LiLa2VO6 [Fm-3m]
functional: PBE
net magnetization: 0.00 μB per atom

Li3BiO3 [P-3]
functional: HSE06
average volume per atom: 15.9 Å^3/atom
expt.: Li3BiO3 (P-1): volume 12.51 Å³/atom (diffraction)

La3SbO4Cl4 [Pmm2]
functional: HSE06
average volume per atom: 19.4 Å^3/atom

NaMgFeF6 [P-31c]
functional: r2SCAN+U
mass density: 3.49 g/cm³
decomposition energy ΔEd (compound minus competing phases): 29 meV per atom

BaLaScO4 [P21]
functional: HSE06
calculated band gap Eg: 5.23 eV

Na2SeO4 [Fddd]
functional: PBE
average volume per atom: 14.6 Å^3/atom
expt.: volume 13.94 Å³/atom (diffraction)

Nb6Si2B [P-62m]
functional: PBE
ΔEf: -0.49 eV per atom

defect chalcopyrite ZnGa2Se4
functional: r2SCANh
calculated band gap Eg: 2.62 eV
expt.: band gap 2.2 eV (defect chalcopyrite, 298 K, approximate)